{"formula": "triclinic Cu11O2(AsO4)6", "sg": "P-1", "xc": "r²SCAN+U", "remark": "the magnetic order is undecided", "maximum local magnetic moment [μB]": 0.73, "μ_0M_s [T]": 0.12, "energy by which FM order is favored over the best competing order [meV per magnetic atom]": -10}
{"formula": "orthorhombic CrMnP2", "sg": "Pmc2_1", "xc": "r2SCAN", "D_calc [g/cm3]": 5.01, "energy above the convex hull of competing phases [meV/atom]": 23, "cohesive energy per atom [eV per atom]": 3.91, "N(E_F) [per eV per atom]": 0.46}
{"formula": "AgMg2InS4", "sg": "Pmn21", "case": "temperature: 300", "xc": "r2SCAN", "κ_ph ∥ c (300 K, BTE, r2SCAN) [W/m·K]": 2.44}
{"formula": "monoclinic Cu2ScSe3", "sg": "C2/m", "xc": "Boltzmann equation in r²SCAN", "remark": "without scattering by electrons; metallic, and in good metals electrons carry most of the heat; the lattice part leaves out scattering by electrons, so may be too high", "highest-to-lowest directional ratio of lattice thermal conductivity κ_l at 300 K obtained by solving the BTE with r2SCAN force constants": 2.11, "lattice thermal conductivity along the least conductive direction at 300 K (BTE, r2SCAN) [W/m·K]": 1.15, "average κ_L (r2SCAN, 300 K) [W/m·K]": 1.93}
{"formula": "triclinic Sr6MnSc(BO3)6", "sg": "P-1", "xc": "r²SCAN+U", "remark": "the magnetic order is undecided", "maximum local magnetic moment [μB]": 3.38, "μ_0M_s [T]": 0.12, "energy by which FM order is favored over the best competing order [meV per magnetic atom]": 0.0}
{"formula": "monoclinic Ba2SiTe4", "sg": "P2_1/m", "xc": "HSE06", "formation energy per atom [eV per atom]": -1.25}
{"formula": "(101) tetragonal Mo5Si3 surface", "sg": "I4/mcm", "xc": "r2SCAN", "work function φ [eV]": 4.43}
{"formula": "monoclinic Ba4Nb25O40", "sg": "P2/m", "xc": "PBEsol", "D_calc [g/cm3]": 6.60, "energy above the convex hull of competing phases [meV/atom]": 14, "N(E_F) [per eV per atom]": 0.17}
{"formula": "hexagonal SrCa2Lu6O12", "sg": "P-6", "xc": "r2SCAN", "V/N [Å³/atom]": 13.5}
{"formula": "orthorhombic Ca3Rh2Bi3", "sg": "Cmcm", "xc": "r2SCAN", "D_calc [g/cm3]": 7.75, "energy above the convex hull of competing phases [meV/atom]": 35, "cohesive energy per atom [eV per atom]": 3.71, "N(E_F) [per eV per atom]": 0.47}
{"formula": "monoclinic Ni2V4O9", "sg": "Cc", "case": "temperature: 300", "xc": "Boltzmann equation in the hybrid HSE06", "remark": "without scattering by spins", "direction-averaged lattice thermal conductivity κ_lat at 300 K from the HSE06 phonon BTE [W/m·K]": 8.53, "HSE06 Boltzmann-transport lattice thermal conductivity κ_l along the poorest-conducting direction at 300 K [W/m·K]": 7.20, "max-to-min anisotropy ratio of the phonon thermal conductivity at 300 K from HSE06 BTE calculations": 1.34}
{"formula": "rhombohedral Mo2Fe3Si", "sg": "R-3m", "xc": "OFR2", "V/N [Å³/atom]": 12.2}
{"formula": "tetragonal CuCr2O4", "sg": "I4_1/amd", "lab value": "saturation moment per atom 0.071 μB (tetragonally distorted normal spinel, approximate value)", "xc": "r²SCANh", "magnetic moment per atom [μ_B/atom]": 0.00}
{"formula": "Nb5Si3", "sg": "I4/mcm", "case": "(112) surface", "xc": "r2SCAN", "work function φ [eV]": 3.70}
{"formula": "(10-14) rhombohedral Sc2SiTe surface", "sg": "R-3m", "xc": "r2SCAN", "work function φ [eV]": 4.26}
{"formula": "monoclinic Ca2InPN4", "sg": "P2_1", "xc": "r2SCAN", "largest principal value of the r2SCAN BTE lattice thermal conductivity tensor at 300 K [W/m·K]": 8.18}
{"formula": "orthorhombic SiS2", "sg": "Fdd2", "lab value": "SiS2 (I-42d): volume 21.34 Å³/atom (diffraction)", "xc": "HSE06+D3", "V/N [Å³/atom]": 22.6}
{"formula": "Rb2LiTbCl6", "sg": "Fm-3m", "xc": "r2SCAN", "formation energy per atom [eV per atom]": -2.42}
{"formula": "(001) tetragonal Sc4GeS2 surface", "sg": "I4/mmm", "xc": "r2SCAN", "E_surf [J/m2]": 0.75}
{"formula": "cubic Tl2TcCl6", "sg": "Fm-3m", "xc": "r2SCAN", "V/N [Å³/atom]": 26.8}
{"formula": "monoclinic YAlSe3", "sg": "P2_1/c", "case": "temperature: 300", "xc": "Boltzmann equation in r²SCAN", "average κ_L (r2SCAN, 300 K) [W/m·K]": 0.90, "lattice thermal conductivity along the least conductive direction at 300 K (BTE, r2SCAN) [W/m·K]": 0.82, "highest-to-lowest directional ratio of lattice thermal conductivity κ_l at 300 K obtained by solving the BTE with r2SCAN force constants": 1.16, "mean relative phonon linewidth at 300 K (BTE, r2SCAN) [%]": 2.20, "r2SCAN BTE coherent share of κ_lat at 300 K [%]": 29.00}
{"formula": "monoclinic SrCaLaBiO6", "sg": "Pc", "xc": "r2SCAN", "static dielectric constant ε_0": 19.2}
{"formula": "Ti3Sn7O20", "sg": "Cmmm", "case": "element: O, site: O1", "xc": "the Bethe-Salpeter equation for an X-ray absorption spectrum (on r²SCAN's bands)", "remark": "at one of O's 6 sites", "BSE-calculated cross-section σ at the first peak of the oxygen K-edge NEXAFS spectrum [Mb]": 1.61}
{"formula": "orthorhombic Ba4BiS2", "sg": "Cmcm", "xc": "r2SCAN", "K_0 [GPa]": 31}
{"formula": "(111) monoclinic Ca5Rh2 surface", "sg": "C2/c", "xc": "r2SCAN", "E_surf [J/m2]": 0.66}
{"formula": "PaN", "sg": "Fm-3m", "xc": "Ziman's formula (on r²SCAN's electron-phonon coupling, with PBEsol's spin-orbit correction)", "temperature coefficient of the phonon-limited resistivity at 300 K (r2SCAN, with any spin-orbit correction) [% per K]": 0.410}
{"formula": "orthorhombic LaGeH", "sg": "Cmcm", "xc": "Boltzmann equation in r²SCAN", "r2SCAN BTE coherent share of κ_lat at 300 K [%]": 0.67, "mean relative phonon linewidth at 300 K (BTE, r2SCAN) [%]": 0.77}
{"formula": "(101) orthorhombic Ir2ZrSi surface", "sg": "Pnma", "xc": "r2SCAN", "work function φ [eV]": 3.73}
{"formula": "monoclinic Cs3SnTe3", "sg": "C2/c", "xc": "r²SCAN+rVV10", "aa component of the lattice thermal conductivity tensor at 300 K (BTE with r2SCAN force constants) [W/m·K]": 0.31, "r2SCAN lattice thermal conductivity κ_L in the b direction at 300 K from the phonon Boltzmann equation [W/m·K]": 0.22, "κ_ph ∥ c (300 K, BTE, r2SCAN) [W/m·K]": 0.25, "phonon MFP at 50% of cumulative κ_L at 300 K from the Boltzmann transport equation with r2SCAN [nm]": 6.4, "isotopically pure average lattice thermal conductivity at 300 K (r2SCAN, BTE) [W/m·K]": 0.26, "4-phonon to total scattering rate ratio for heat-carrying modes (phonon BTE, r2SCAN, 300 K) [%]": 16.0}
{"formula": "rhombohedral LuScO2", "sg": "R-3m", "xc": "r2SCAN", "magnetic moment per atom [μ_B/atom]": 0.00}
{"formula": "cubic Zr4BN3", "sg": "Pm-3m", "xc": "linear response in r²SCAN", "electron-phonon interaction constant λ": 0.60}
{"formula": "Ca4Ti3O10", "sg": "Pbca", "xc": "HSE06", "magnetic moment per atom [μ_B/atom]": 0.00}